CdZnSeTe in R3m, No. 160, at the lattice parameters of HgZnSeTe by DFT-HSE06 -> calculated direct gap Eg,dir 0.850 eV
Ba₂ZnTe₂F₂ in P4̄m2, No. 115 by DFT-HSE06 -> cell parameter a 4.424 angstrom, c-axis length 9.660 angstrom, crystal density 5.561 g/cc, average nearest-neighbor distance 2.680 angstrom
K₂SiGeH₆ in Pm, No. 6 by PBEsol+D3 -> E_form -0.16 eV per atom
YAgGa in P6₃/mmc, No. 194 by DFT-PBEsol (remark: without LO-TO splitting) -> highest Γ-point phonon frequency 198 cm-1
GaAlO2 in R-3m, -2.4% uniaxial strain along [1-100] by PET-MAD-S 1.6 (machine-learned potential) (remark: without LO-TO splitting) -> highest Γ-point phonon frequency 789 cm-1
MgCd₃Te₄ in P3m1, No. 156 by DFT-PBEsol (remark: without LO-TO splitting) -> highest Γ-point phonon frequency 256 cm-1
PtN₂O₂ in R3̄m, No. 166 by rev-vdW-DF2 -> me* 3.11 mₑ
TaMoSi₂ in Pmm2, No. 25 by DFT-PBEsol -> Poisson's ratio (Voigt–Reuss–Hill average) 0.386, polycrystalline longitudinal elastic wave velocity vl 5.398 km/s, polycrystalline transverse sound velocity 2.329 km/s, θD^el 317.6 K
Mo2Pd5Ir in Amm2, +1.12% shear strain between [100] and [001] by SevenNet-0 (machine-learned potential) -> lowest Γ-point phonon frequency excluding acoustic modes (imaginary reported as negative) 63.49 cm-1
CdZn₄Se₅ in I4̄m2, No. 119, at the lattice parameters of MgZn₄Se₅ by DFT-HSE06 -> calculated direct gap Eg,dir 2.148 eV [measured: Cd0.2Zn0.8Se (alloy, zincblende, F-43m): band gap = 2.37 eV (film, 300 K, spectroscopic ellipsometry)]
HfTaGaC in P3̄m1, No. 164, ε_biax = +0.5% in the (112̄0) plane by DFT-PBEsol -> mean atomic volume 15.0 Å^3/atom
Be₂ZnCdSe₄ in I4̄, No. 82 by PET-OMat-S (machine-learned potential) (remark: without LO-TO splitting) -> highest Γ-point phonon frequency 492 cm-1